{"compound": "chalcostibite CuSbS2", "system": "-1.6% biaxial strain in the (001) plane", "method": "HSE06", "remark": "without LO-TO splitting", "highest zone-center phonon frequency [cm⁻¹]": 356, "measured": "CuSbS2 (chalcostibite, Pnma): highest zone-centre phonon 335 cm⁻¹ (film, Raman)"}
{"compound": "WMoSe3Te", "space_group": "P3m1", "method": "rVV10", "remark": "without LO-TO splitting", "highest zone-center phonon frequency [cm⁻¹]": 307}
{"compound": "Si2CN4", "space_group": "Aea2", "system": "-1.2% uniaxial strain along [100]", "method": "GFN1-xTB (tight binding)", "remark": "without LO-TO splitting", "highest zone-center phonon frequency [cm⁻¹]": 2266}
{"compound": "LiK2BiCl6", "space_group": "R3", "method": "PET-MAD-S 1.6 (machine-learned potential)", "remark": "doubtful; without LO-TO splitting", "highest zone-center phonon frequency [cm⁻¹]": 272}
{"compound": "NaCdIrH6", "space_group": "F-43m", "method": "PET-OMat-S (machine-learned potential)", "remark": "without LO-TO splitting", "highest zone-center phonon frequency [cm⁻¹]": 2076}
{"compound": "XA-type Fe2CoSi", "method": "PBEsol", "remark": "without LO-TO splitting", "highest zone-center phonon frequency [cm⁻¹]": 341}
{"compound": "K3RbIn2Sb2", "space_group": "Pm", "method": "MACE-MPA-0 (machine-learned potential)", "remark": "without LO-TO splitting", "highest zone-center phonon frequency [cm⁻¹]": 137}
{"compound": "Au3AgNi2", "space_group": "P4/mmm", "method": "EAM (force field)", "remark": "without LO-TO splitting", "highest zone-center phonon frequency [cm⁻¹]": 205}